Simulation summary

r2SCAN meta-GGA predicts that Ba₂ScFeO₆ [Fm3̄m, cubic] (remark: not the ground state; doubtful) has a harmonic mean of the directional hole effective masses of 1.332 m_e.
WC predicts that ZrNbCN [P4/mmm] has an E_form of -1.2 eV per atom.
OFR2 gives TaPt [Amm2, orthorhombic] (lattice fixed to that of MoPt) a computed VBM–CBM gap of 0.0 eV. Measurements on unstrained TaPt (phase not stated) find a band gap of 0 eV (a metal, no gap).
HSE12s gives CdSb-type ZnAs a computed VBM–CBM gap of 0.9 eV. When ZnAs (Pbca) is measured, the band gap is 0.9 eV (diffuse reflectance).
DFT (PBEsol) predicts that Ta₂Ru₂CN₃ [Pmm2, orthorhombic] (remark: without LO-TO splitting) has a top zone-centre optical mode of 658 1/cm.
DD-RSH-CAM gives GaAsS₄ [I4̄, tetragonal] (lattice fixed to that of InAsS₄) a computed direct band gap of 3.963 eV.
r2SCAN meta-GGA predicts that LaO₂ [C2/m, monoclinic] has a ΘD (elastic) of 397.6 K.
r2SCAN meta-GGA predicts that Ni₂CuGa₃ [P3̄m1, trigonal] has a volume of 12 Å³/atom.
HSE06 hybrid DFT gives Na₃LuO₃ [Pm3̄m, cubic] a volume of 14 Å³/atom.
DFT (PBEsol) gives NbInPb [Cmcm, orthorhombic] a computed VBM–CBM gap of 0.0 eV.
DFT (PBEsol) gives In₅P₂As₂Sb [R3m, rhombohedral] a volume of 28 Å³/atom.
SCAN predicts that RbKO₂ [C2/c, monoclinic] (remark: doubtful) has a harmonic mean of the directional hole effective masses of 8.047 m_e.